crystal  symmetry  case  method  remark  result  experiment
ZrNa2As2  #164  -  GGA-PBEsol  -  average DOS within approximately ±0.2 eV of the Fermi level 0.146 states/eV per atom  -
ordered LiIn0.5Ga0.5Se2  #82  -  GGA-PBEsol  -  static k value 8.9  -
Y4Ca  #87  -  GGA-PBEsol  -  minimum optical phonon frequency ω_min at the Γ point (imaginary modes negative) 89.69 cm-1; e-ph resistivity at 300 K (I ∥ ab) 72.46 μΩ cm; phonon contribution to the c-axis resistivity at 300 K 44.40 μΩ cm; λ_ep 0.515; conduction-electron mean free path at 300 K 2.389 nm  -
Ga4NP2Sb  P-4m2  -  TPSS  -  formation energy per atom -0.13 eV/atom  -
In4N3Sb  #156  -  r²SCAN  -  average DOS within approximately ±0.2 eV of the Fermi level 0.171 states/eV per atom  -
Ti3Te5Se  #146  -  HSE06+D3(BJ)  -  formation energy per atom -0.90 eV/atom  -
ordered In0.8Al0.2P0.8As0.2  #119  -  GFN1-xTB (tight binding)  -  Voigt–Reuss–Hill shear modulus 23.22 GPa; aggregate Young's modulus Y (VRH) 62.36 GPa; stiffness matrix element C11 103.3 GPa; stiffness matrix element C12 40.51 GPa; stiffness matrix element C13 55.60 GPa; stiffness matrix element C33 84.55 GPa  -
Mg5Se2Te3  I-4m2  -  vdW-DF-C09  -  bulk modulus B_0 41 GPa  -
ordered Ge0.8Sn0.2S0.2Se0.8  #160  +0.75% uniaxial strain parallel to [1-100]  PET-MAD-S 1.6 (machine-learned potential)  -  average volume per atom 24.3 Å^3/atom  -
SnSrSeO6  #149  -  vdW-DF2  -  electron effective mass 0.46 m0  -
ZnPtSrBa  #160  -  r²SCAN  -  average DOS within approximately ±0.2 eV of the Fermi level 0.597 states/eV per atom; intraband plasma frequency ω_p (isotropic average) 2.681 eV; ab-plane unscreened plasma frequency 2.667 eV; ħω_p,c 2.708 eV; bulk resistivity × MFP, directional mean 32.11 10⁻¹⁶ Ω m²; ρ_0λ within the basal plane 32.25 10⁻¹⁶ Ω m²  -
cobalt distannide  #140  -3% uniaxial strain parallel to [110]  r²SCAN  -  minimum optical phonon frequency ω_min at the Γ point (imaginary modes negative) 98.11 cm-1  -
AgCuIn2S4  I-4  at 4 GPa  HSE  -  unit-cell parameter a 5.592 Å; unit cell dimension c 11.18 Å; crystal density 5.030 g/cm³; mean nearest-neighbour (NN) spacing 2.361 Å; mean distance between the sulfur site and the 4 closest atoms 2.423 Å  -
ordered Sn0.5Si2Ge1.5C  #44  -  HSE  -  calculated VBM–CBM gap 0.00 eV  -
NiPtIrTi  #47  -  r²SCAN  -  average volume per atom 13.6 Å^3/atom  -
MgZnInSn  P3m1  -  r²SCAN  -  average DOS within approximately ±0.2 eV of the Fermi level 0.377 states/eV per atom; average Fermi velocity 8.991 10⁵ m/s; intraband plasma frequency ω_p (isotropic average) 6.495 eV; ab-plane unscreened plasma frequency 6.055 eV; ħω_p,c 7.298 eV; bulk resistivity × MFP, directional mean 12.57 10⁻¹⁶ Ω m²  -
Pd2SrAs2  #139  -  r²SCAN  -  average volume per atom 19.9 Å^3/atom  -
disodium peroxide  #12  -  QSGW  -  calculated E_g (direct) 7.444 eV  -
AlAgCo2  #156  -  GGA-PBEsol  without LO-TO splitting  maximum zone-center phonon frequency (no LO-TO splitting) 325 cm-1  -
Hg2AgBSe2S2  #31  -  PBEsol+D3(BJ)  doubtful: it includes the strain energy of another functional's geometry  formation energy per atom -0.20 eV/atom  -
potassium hexaiodotellurate(IV)  #225  -  DFT-LDA  doubtful: it includes the strain energy of another functional's geometry  formation energy per atom -1.03 eV/atom  -
AlGaSrS4  #125  -  PET-MAD-S 1.6 (machine-learned potential)  -  stiffness matrix element C44 21.83 GPa; Poisson's ratio ν_H in the Hill approximation 0.251; aggregate compressional wave velocity V_P 4.720 km s⁻¹; transverse acoustic velocity v_T in polycrystalline form 2.723 km s⁻¹; elastic Debye temperature θ_D 312.7 K  -
KNaTe  #216  -  AM05  -  electron effective mass 0.26 m0  -
10H-zinc(II) sulfide  #186  -  r²SCAN  -  unit-cell parameter a 3.810 Å; unit cell dimension c 31.14 Å; crystal density 4.134 g/cm³; mean nearest-neighbour (NN) spacing 2.333 Å  a = 3.824, c = 31.2 Å (wurtzite 10H); ZnS (wurtzite, P63mc): density = 4 g/cm³ (specific gravity)
MoYO3  #62  uniaxial strain ∥ [001]: +2.4%, transverse dimensions constant  HSE  not the ground state  largest atomic spin magnetic moment 1.957 μ_B; E(ε) − E(0) 5.851 meV/atom; stress along the uniaxial loading direction (positive for tension) 6.297 GPa  -
Pd2Ti  #139  -  WC  -  minimum optical phonon frequency ω_min at the Γ point (imaginary modes negative) 137.1 cm-1  -
InSc2N3  #164  +1% uniaxial strain parallel to [0001]  PET-OMat-S (machine-learned potential)  -  average volume per atom 12.1 Å^3/atom  -
Au2Ta  #191  -  r²SCAN  -  minimum optical phonon frequency ω_min at the Γ point (imaginary modes negative) 44.63 cm-1  -
chalcopyrite CdGeAs2  I-42d  -  GGA-PBEsol  -  average volume per atom 25.0 Å^3/atom  -
Ag2GaBSSe3  P1  -1% biaxial strain in the (001) plane  PBEsol+D3(BJ)  -  E(ε) − E(0) 0.884 meV/atom; mean in-plane normal stress in the tension-positive convention -0.712 GPa  -
Ti3Pt  Pm-3n  at 3 GPa  DFT-LDA  -  average volume per atom 14.8 Å^3/atom  Ti3Pt (Pm-3n) at ambient pressure: volume = 15.91 Å³/atom (diffraction)
ZrBaAsPO8  #8  -1.6% isotropic strain within the (001) plane  r²SCAN  -  longest Zr bond length in the first coordination shell 2.103 Å; out-of-plane strain ε_⊥ for the (001) orientation 1.089 %  -